Computed values

natisite-type lithium vanadyl silicate by PBEsol -> largest atom-resolved magnetic moment 0.66 μ_B, saturation magnetic polarisation J<sub>s</sub> 0.00 T, lowest energy among non-FM spin configurations, referenced to FM -2 meV per magnetic atom; vs expt.: ordered moment = 0.55 μB (powder, for V, 1.5 K, polarised neutron diffraction)
rhombohedral Fe<sub>12</sub>As<sub>5</sub> (space group R32, rhombohedral) by r2SCAN -> largest atom-resolved magnetic moment 2.99 μ_B, saturation magnetic polarisation J<sub>s</sub> 1.51 T, spin polarization ratio at the Fermi energy (absolute value) 40 %
LiFeF4 (space group I-4) by r2SCAN+U (remark: the magnetic order is undecided) -> largest atom-resolved magnetic moment 3.88 μ_B, saturation magnetic polarisation J<sub>s</sub> 0.00 T, lowest energy among non-FM spin configurations, referenced to FM -0.3 meV per magnetic atom
hexagonal Ho<sub>3</sub>Hg (space group P6<sub>3</sub>/mmc, hexagonal) by r2SCAN (remark: 4f moments left out; the magnetic order is undecided) -> largest atom-resolved magnetic moment 0.21 μ_B, saturation magnetic polarisation J<sub>s</sub> 0.10 T, spin polarization ratio at the Fermi energy (absolute value) 49 %, lowest energy among non-FM spin configurations, referenced to FM 0.0 meV per magnetic atom